Computed values

Crystal  Space group  Case  Theory  Remark  Result  measured
Bi2S3  -  sheet  LDA  -  electron affinity 5.56 eV  -
Bi3SbTe6  Pm  +1.5% biaxial strain in the (001) plane  PBE+D3(BJ)  -  V/N 33.6 Å3/atom  -
In3Ga2P2As3  R3m, rhombohedral  under 3 GPa  PBEsol  doubtful: the gap is so narrow that the bands may be crossed or inverted  theoretical electronic band gap 0.06 eV  -
Au  Fm-3m  -  r²SCAN+rVV10  -  V/N 17.4 Å3/atom  volume 16.96 Å³/atom (diffraction)
Sc3CoC4  Immm  -1% uniaxial strain along [100]  PBEsol  -  electronic density of states near the Fermi level (within about 0.2 eV) 0.385 states/eV per atom; total energy per atom referenced to zero strain 0.943 meV per atom; σ (uniaxial, tension positive) -2.582 GPa  -
HfSi5C6  P3m1  -  PET-MAD-S 1.6 (machine-learned potential)  -  softest optical mode frequency at q = 0 (negative if unstable) 45.28 1/cm  -
MgPb  Pmma  +1.5% biaxial strain in the (001) plane  r2SCAN  -  V/N 26.0 Å3/atom  -
cadmium tin carbide Cd2Sn2C3  R3m, rhombohedral  -  PBEsol  -  formation energy per atom 1.10 eV/atom  -